formula & space group & case & experiment & theory & remark & result \\
\hline
NaAgO & F$\bar{4}$3m & - & - & MACE-MPA-0 (machine-learned potential) & - & ΔE (vs. I4/mmm phase) 290.6 meV per atom \\
Rb$_{2}$Co$_{3}$S$_{4}$ & Fmmm & - & - & SevenNet-0 (machine-learned potential) & - & formation energy per atom -0.6 eV per atom \\
In$_{5}$ScN$_{6}$ & P31m & keeping the In$_{5}$AlN$_{6}$ lattice & - & LDA & - & electron band mass 0.14 m_0 \\
CdZnTe$_{2}$ & I$\bar{4}$2d & - & - & GGA-PBE & - & K$_{0}$ 39 GPa \\
Cd3ZnF8 & - & sheet & - & HSE06@PBE & - & computed lowest direct bandgap 6.236 eV \\
Cs2ZnBr4 & Pnma & +0.5% uniaxial strain along [010] & unstrained Cs2ZnBr4 (Pnma): volume = 38.24 Å³/atom (diffraction) & PET-MAD-S 1.6 (machine-learned potential) & - & volume per atom 38 Å³/atom \\
bixbyite In$_{2}$O$_{3}$ & Ia$\bar{3}$ & - & optical gap = 3.7 eV (roughly, the onset of strong absorption, above a weak onset, at an unstated temperature) & HSEsol & - & computed lowest direct bandgap 2.482 eV \\
PbCdTe$_{2}$ & R$\bar{3}$m & - & - & PET-OMAD-S (machine-learned potential) & without LO-TO splitting & highest optical phonon frequency at Γ 122 cm^-1 \\
Re$_{3}$B & Cmcm & (001) in-plane biaxial strain of -1.5% & unstrained Re3B (Cmcm): volume = 12.21 Å³/atom (diffraction) & GGA-PBEsol & - & volume per atom 12 Å³/atom \\
TiO2 & P42/nmc & - & TiO2 (P42/mnm): volume = 10.41 Å³/atom (diffraction) & PET-OMAD-S (machine-learned potential) & - & volume per atom 10 Å³/atom \\
Ni$_{5}$CoSi$_{2}$Ge & Amm2 & - & - & revPBE & doubtful: it includes the strain energy of another functional's geometry & formation energy per atom -0.4 eV per atom \\
HfZr$_{3}$N$_{4}$ & P$\bar{6}$m2 & - & - & GGA-PBEsol & - & electronic density of states near the Fermi level (within about 0.4 eV) 0.256 states/eV per atom; energy difference ΔE with respect to the P$\bar{3}$m1 arrangement having 25% dissimilar-atom pairs 0.058 meV per atom \\
Pb$_{4}$SSe$_{3}$ & P$\bar{6}$m2 & - & - & GGA-PBEsol & - & electron band mass 0.24 m_0 \\
PbSiO4 & I-4m2 & - & - & PET-MAD-S 1.6+D3(BJ) (machine-learned potential) & - & volume per atom 12 Å³/atom \\
CuCdSn$_{2}$O$_{6}$ & R3 & - & - & GGA-PBEsol & - & net magnetization 0.1 μB/atom \\
Sr$_{2}$MgMoO$_{6}$ & I4/m & - & band gap = 2.7 eV (powder, diffuse reflectance) & HSE06@PBE & - & computed energy gap 4.0 eV \\
WMoSe$_{3}$Te & P3m1 & uniaxially strained by -2.25% along [1$\bar{1}$00], zero transverse strain & - & GLLB-SC & - & computed energy gap 1.0 eV \\
MoWTe$_{4}$ & - & sheet, in-plane ε$_{xx}$ = ε$_{yy}$ = -1.5% & - & Stillinger-Weber (force field) & - & energy relative to the unstrained structure 5.613 meV per atom; average in-plane stress (tensile positive) -1.674 N/m \\
Ge$_{4}$SSe$_{2}$Te & Pm & - & - & LDA & - & volume per atom 22 Å³/atom \\
Co$_{3}$RuGeSi$_{3}$ & R3 & - & - & MACE-MPA-0 (machine-learned potential) & - & shear modulus (VRH average) 110.9 GPa; Young's modulus (Voigt–Reuss–Hill average) 283.4 GPa; elastic tensor component C$_{11}$ 351.1 GPa; elastic tensor component C$_{12}$ 131.3 GPa; elastic tensor component C$_{13}$ 140.5 GPa; elastic tensor component C$_{33}$ 385.9 GPa \\
PbPdO$_{2}$ & Imma & uniaxially strained by +1.5% along [001], zero transverse strain & - & GGA-PBE & - & mean nearest-neighbour distance 2.146 Å; smallest first-neighbour distance of oxygen 2.067 Å; distance from O to its farthest first-shell neighbor 2.067 Å \\
SiGe5N8 & Pm & -0.8% biaxial strain in the (001) plane & - & RPBE & - & electron band mass 0.33 m_0 \\
LiFe$_{6}$Ga$_{4}$ & R$\bar{3}$m & - & - & GGA-PBEsol & - & net magnetization 1.0 μB/atom \\
BaSrTi2O6 & P4/mmm & +0.5% uniaxial strain along [001] & BaSrTi2O6 (alloy, Pm-3m): smallest direct gap = 3.96 eV (film, optical transmittance) & GGA-PBE & - & computed lowest direct bandgap 2.011 eV \\
TiSi$_{3}$C$_{4}$ & P$\bar{4}$m2 & +1.2% strain applied along the [001] axis & - & rSCAN & - & computed energy gap 1.3 eV \\
TaWS$_{4}$ & P$\bar{6}$m2 & - & - & r2SCAN+D3(BJ) & - & volume per atom 19 Å³/atom \\
Ga$_{4}$PAs$_{3}$ & P3m1 & under 1.5 GPa pressure & - & PW91 & - & hole effective mass (harmonic mean over directions) 0.100 m_0 \\
BaPbZrNbO$_{6}$ & P4mm & under 5 GPa pressure & - & r²SCAN & - & electronic density of states near the Fermi level (within about 0.2 eV) 0.257 states/eV per atom \\
cubic TiAl$_{3}$ & - & - & TiAl3 (I4/mmm): Young's modulus = 217 GPa; TiAl3 (tI8, I4/mmm): shear modulus = 93 GPa (polycrystal, average of single-crystal constants); TiAl3 (I4/mmm): Poisson's ratio = 0.16 (single crystal) & EAM (force field) & - & shear modulus (VRH average) 22.77 GPa; Young's modulus (Voigt–Reuss–Hill average) 59.33 GPa; elastic tensor component C$_{11}$ 71.35 GPa; elastic tensor component C$_{12}$ 39.61 GPa; elastic tensor component C$_{44}$ 29.00 GPa; Voigt-Reuss-Hill Poisson ratio ν$_{VRH}$ 0.303 \\
Ni$_{2}$Zn$_{3}$Si & Fd$\bar{3}$m & - & - & GGA-PBE & - & maximum local spin moment 0.000 μ_B \\
CuBiO$_{2}$ & P4mm & - & - & PBE+D3(BJ) & - & electronic density of states near the Fermi level (within about 0.2 eV) 0.188 states/eV per atom; average electron speed at the Fermi level 5.218 10⁵ m/s \\
TiV$_{2}$RuO$_{6}$ & R3 & (0001) in-plane biaxial strain of +0.5% & - & GGA-PBEsol & - & electronic density of states near the Fermi level (within about 0.2 eV) 0.486 states/eV per atom; DOS spin polarization near E$_{F}$ 77.15 %; maximum local spin moment 1.657 μ_B; energy relative to the unstrained structure 0.291 meV per atom; ⟨σ$_{∥}$⟩ (tension positive) 1.055 GPa \\